DFT results

monoclinic MoReS$_{4}$ (#6), -0.5% [100] uniaxial strain by r2SCAN+D3(BJ) → longest distance from S to its first shell of neighbours 2.444 Å, mean transverse strain 0.139 %
monoclinic ordered In$_{0.5}$Ga$_{0.5}$N (#8), -0.8% [100] uniaxial strain by PBE → electron effective mass 0.05 m_e
trigonal InTiAs$_{2}$ (#156) by HSE03 → largest spin moment on one atom 0.904 μB
B2 CoAl (#221), with the lattice vectors of CoGa by PBEsol → density of states within about 0.2 eV of the Fermi level 0.434 states/eV per atom, mean Fermi velocity 3.190 10⁵ m/s, largest spin moment on one atom 0.000 μB
Sn2SSe3 (P2/m) by optB88-vdW → hole mass (harmonic mean over directions) 0.604 m_e
Heusler Ni$_{2}$MgIn (#225) by PBEsol → volume 14.2 Å³/atom
wurtzite LiBr (P63mc) by HSE06@PBE → calculated band gap 5.97 eV [observed: LiBr (NaCl structure, Fm-3m): band gap = 7.6 eV]
orthorhombic Ru$_{2}$CoNi (#47) by PBE → density 10.76 g/cm³, mean distance to the nearest neighbour 2.583 Å, lattice constant a 2.599 Å, lattice constant b 3.660 Å, lattice constant c 5.187 Å, mean distance from the Ru site to its 14 nearest neighbours 2.745 Å
BaPbSn2O6 (Amm2) by PBE → volume 14.4 Å³/atom
cubic KBr (#216) by BLYP → mean electronic relative permittivity 1.992, long-wavelength refractive index (mean over directions) 1.411, birefringence (extraordinary less ordinary index) 0.000 [observed: KBr (Fm-3m): electronic permittivity = 2.36 (square of refractive index), refractive index = 1.52 (infrared window material)]
rhombohedral PbSnBr$_{6}$ (#146) by PBE+D3(BJ) → lowest optical phonon at the zone centre (negative if imaginary) 28.36 cm⁻¹, mean electronic relative permittivity 4.617, long-wavelength refractive index (mean over directions) 2.149
AuInSn (Cm) by PBEsol → volume 23.3 Å³/atom
orthorhombic ordered Si$_{0.5}$Ge$_{0.5}$ (#44) by LDA → volume 20.6 Å³/atom
monoclinic InGaAsP (#6) by AM05 (remark: doubtful: it includes the strain energy of another functional's geometry) → energy relative to the Pmc21 order 12.89 meV/atom
As2O3, sheet by r2SCAN → ionization potential 6.36 eV
monoclinic Ca$_{2}$Ag$_{3}$Ga$_{3}$ (#6), (010) biaxial strain, ε = -3% by PBE → calculated band gap 0.00 eV
CoAs6Te2 (P-62m) by r2SCAN → lowest optical phonon at the zone centre (negative if imaginary) -110.0 cm⁻¹
CdZn3S4 (P3m1), +1.5% biaxial strain in the (10-10) plane by r2SCAN+D4 → calculated smallest direct gap 1.974 eV [observed: Cd0.25Zn0.75S (alloy, P63mc): band gap = 3.2 eV (film, optical absorption)]
Hf2ZrTiO8 (Pm) by PBEsol (remark: doubtful) → hole mass (harmonic mean over directions) 1.448 m_e
monoclinic RuPtGeSi (#4) by PBE → lattice constant a 4.865 Å, lattice constant b 4.831 Å, lattice constant c 4.892 Å, density 11.46 g/cm³, mean distance to the nearest neighbour 2.532 Å, β of the conventional cell 90.94 °
GeS, sheet by r2SCAN → electron affinity 3.30 eV
orthorhombic ordered W$_{0.75}$Mo$_{0.25}$Se$_{2}$ (#44), -4.5% (010) biaxial strain, out-of-plane dimension fixed by PBE+D3(BJ) (remark: doubtful) → electron effective mass 0.34 m_e
monoclinic Al$_{7}$Ga$_{2}$P$_{3}$As$_{6}$ (#8), -3% [100] uniaxial strain by GLLB-SC → hole mass (harmonic mean over directions) 0.285 m_e
KAuS (Cmcm) by r2SCAN → electron effective mass 0.48 m_e
rhombohedral ZnTlGaO$_{4}$ (#160) by PBE → lowest optical phonon at the zone centre (negative if imaginary) 71.44 cm⁻¹
tetragonal HfZr$_{3}$Au$_{6}$In$_{6}$ (#121), -2.4% (001) biaxial strain, out-of-plane dimension fixed by r2SCAN → density of states within about 0.4 eV of the Fermi level 0.567 states/eV per atom, mean in-plane stress, positive in tension -7.326 GPa
ZrSnSe4 (P-4m2), at 1 GPa by PBE → lattice constant a 4.620 Å, lattice constant c 7.133 Å, density 5.735 g/cm³, mean distance to the nearest neighbour 2.678 Å, shortest distance from Sn to its first shell of neighbours 2.726 Å, longest distance from Sn to its first shell of neighbours 2.726 Å
hexagonal ZnGeN$_{2}$ (#187) by PBE+D3(BJ) → density of states within about 0.2 eV of the Fermi level 0.387 states/eV per atom, mean Fermi velocity 3.182 10⁵ m/s
orthorhombic Ti$_{3}$Sn, (010) biaxial strain, ε = +2% by PBE → lattice constant a 5.888 Å, lattice constant b 10.19 Å, lattice constant c 4.841 Å, density 6.000 g/cm³, mean distance to the nearest neighbour 2.909 Å, shortest distance from Ti to its first shell of neighbours 2.898 Å [observed: Ti3Sn (Cmcm): a = 5.87, b = 10.37, c = 4.76 Å (93 K, powder X-ray diffraction, on the paper's own axes); unstrained Ti3Sn (P63/mmc): density = 6 g/cm³]
Zn3Cu2O4Cl2 (I4/mmm) by r2SCAN+D3(BJ) → density of states within about 0.4 eV of the Fermi level 0.153 states/eV per atom
tetragonal Ru$_{5}$Co$_{4}$Ni (#123), with the lattice vectors of Fe$_{5}$Co$_{4}$Ni by PBEsol (remark: doubtful) → magnetic moment 0.53 μB/atom
orthorhombic YbSi (#63), +3% (100) biaxial strain, out-of-plane dimension fixed by r2SCAN → density of states within about 0.2 eV of the Fermi level 0.316 states/eV per atom, mean Fermi velocity 4.294 10⁵ m/s, energy relative to the unstrained cell 18.22 meV/atom, mean in-plane stress, positive in tension 3.945 GPa